monoclinic HfO2 supercell with 2 additional Ti, 2 additional H and 2 missing Hf (model 677453) by PBEsol → total energy change from the initial state -1.23 eV
SrCu in R-3m by r2SCAN+rVV10 → formation enthalpy -0.05 eV atom⁻¹
HoIrSi3 in I4mm, #107, interstitial H by r²SCAN (remark: 4f moments left out) → E_bind (single H interstitial) -0.70 eV, change in cell volume induced by one extra hydrogen atom 4.5 Å3, change in the cell's net magnetic moment due to a single hydrogen interstitial 0.00 μ_B
ThCu2AsN in Cmcm, (112) surface by r²SCAN → r2SCAN molecular adsorption energy of H2 -0.17 eV
PdS6Cl2 (010) surface in Cmce, #64 by r2SCAN+rVV10 → semi-local DFT ionization potential (IP) 6.72 eV, electron affinity (semilocal DFT) 5.80 eV
Be2SiO4 in I-42d, #122 by GGA-PBEsol → formation enthalpy -2.77 eV atom⁻¹ [experimental value: Be2SiO4 (R-3): formation enthalpy = -2117 kJ/mol, or -3.134 eV/atom (298 K, NIST-JANAF thermochemical tables)]
monoclinic YO(OH) by r²SCAN → formation enthalpy -2.87 eV atom⁻¹
Ti3Nb2Ga3 in P63/mcm, #193 by r²SCAN → total magnetic moment per atom 0.00 Bohr magnetons per atom
KYTh3As5 (0001) surface in R3m, #160, another cut by r²SCAN → specific surface energy 0.73 J/m2
Ca5Pd2Bi in I4/mcm, #140 by LDA → total magnetic moment per atom 0.00 Bohr magnetons per atom
PtHg4 in Im-3m, #229 by GGA-PBE → atomic volume 25.8 Å³ per atom [experimental value: volume = 23.83 Å³/atom (diffraction)]
Ni3As2S2 in P-3m1, #164 by r²SCAN → crystal density 6.09 g cm⁻³, decomposition energy ΔEd (compound minus competing phases) 90 meV per atom, atomization energy per atom 3.97 eV atom⁻¹, N(EF) 0.34 per eV per atom
Mg2AlTeI5 in Cm, #8 by r2SCAN+rVV10 → formation enthalpy -0.92 eV atom⁻¹
AcCuSe2 in Cmc21, #36 by r²SCAN → calculated band gap 0.46 eV
ordered Cd0.75Zn0.25Te in P-43m, #215 by r2SCAN+rVV10 → calculated direct band gap 1.13 eV
Li3Mg2SbTe2 in P3m1, #156 by HSE06 → calculated band gap 2.34 eV
PdPtCu (0001) surface in P-3m1, #164 by r²SCAN → O adsorption energy (r2SCAN) 1.46 eV, *OH adsorption energy ΔE from r2SCAN 0.85 eV, ΔE(O*) − ΔE(OH*) computed with r2SCAN 0.61 eV
Sb dissolved in Cu at 250°C under −1.5 GPa by PBEsol barriers and modes in the five-frequency model (remark: positive pressure is hydrostatic tension) → log10 of the solute diffusion coefficient in cm²/s -19.31
Ga2TeS2 in I41md, #109 by r²SCAN → crystal density 4.21 g cm⁻³, decomposition energy ΔEd (compound minus competing phases) -21 meV per atom, atomization energy per atom 3.45 eV atom⁻¹
RhSn2 in I4/mcm, (101) surface by r²SCAN → work function φ 4.44 eV
NaSb(BO3)2 in R-3, #148 by r²SCAN → crystal density 4.08 g cm⁻³, decomposition energy ΔEd (compound minus competing phases) -26 meV per atom, atomization energy per atom 5.51 eV atom⁻¹
Rb2Ta3S6 in P-62m, #189, no spin by r2SCAN+rVV10 → formation enthalpy -1.40 eV atom⁻¹
CuThNTe in P4/nmm, #129 by HSE06 → calculated band gap 1.82 eV
marcasite FeTe2 (101) surface, no spin by r2SCAN+rVV10 → ionization energy 4.70 eV